First-principles data

crystal, space group, functional, remark, volume [Å³ per atom], measured
Au6Zn8Ga, R-3, PET-OMAD-S (machine-learned potential), -, 17.0, -
In4SiGeS10, P1, PET-OMat-S (machine-learned potential), -, 29.3, -
PtIrYSi2, P4/nmm, PET-MAD-S 1.6 (machine-learned potential), -, 16.8, -
La4PdPSe2, P2/m, PET-OMAD-S (machine-learned potential), -, 27.2, -
Co2PdIrSi2, P4mm, HSE12, doubtful: it relaxed to a cell whose proportions differ from the given one's by over 8%, 12.9, -
α-NaVO3, C2/c, MACE-MPA-0 (machine-learned potential), -, 15.3, NaVO3 (Cc): volume 13.74 Å³/atom (diffraction)
La4AlSbS2, P2/m, DFT-r2SCAN, -, 29.8, -
Zn2HgCdTe2Se2, Pm, DFT (LDA), -, 26.9, -
SnNi2SeS2, C2/m, DFT-r2SCAN, -, 17.9, -
Pd5ZrSc4, P4/mmm, DFT-r2SCAN, -, 18.0, -
KMnF4, P21/c, DFT-HSE06, -, 14.7, volume 14.23 Å³/atom (diffraction)
PtSTe, P21/m, MACE-MPA-0 (machine-learned potential), doubtful: it relaxed to a cell whose proportions differ from the given one's by over 8%, 23.5, -
InAgTi, C2/m, PET-OMat-S (machine-learned potential), -, 19.0, -
SnZrHf, P4/nmm, PET-MAD-S 1.6 (machine-learned potential), -, 22.8, -
Ca6Eu, R-3, DFT-r2SCAN, -, 43.3, -
platinum tetrafluoride, I41md, SCAN+rVV10, -, 12.4, "PtF4 (Fdd2): volume 12.71 Å³/atom (293 K, diffraction)"
GaVF6, P-1, PET-OMat-S (machine-learned potential), -, 13.3, -
YMg5Ca2, I4/mmm, DFT-r2SCAN, -, 27.9, -
BiRuSc2, P4/mmm, MACE-MPA-0 (machine-learned potential), -, 21.5, -
Sr5S4Se, C2/m, MACE-MPA-0 (machine-learned potential), -, 28.5, -
NiSn6Bi, C2/m, DFT-r2SCAN, -, 28.9, -
InLaPo2, Amm2, PET-MAD-S 1.6 (machine-learned potential), -, 33.4, -
In3Al2N4As, Cm, DFT-PBEsol, -, 15.6, -
InCdLiSe3, P1, DFT-PBEsol, -, 26.5, -
TaBa2As3, Cmcm, PET-OMAD-S (machine-learned potential), doubtful: it relaxed to a cell whose proportions differ from the given one's by over 8%, 28.0, -
Cu5Ti, F-43m, DFT (LDA), -, 12.0, -
W2Nb2O11, R-3m, r2SCAN+rVV10, -, 15.3, -
ZnAg2La3, P4/mmm, r2SCAN+SOC, -, 27.3, -
Sn2CdPbTeSe3, Pmmm, PET-OMat-S (machine-learned potential), -, 28.5, -
SrIn8, I4/mmm, DFT-PBEsol, -, 26.6, -
FeRu2Nb, P4/mmm, DFT-r2SCAN, -, 14.6, -
UB2C, Pmma, DFT-PBEsol, -, 10.5, -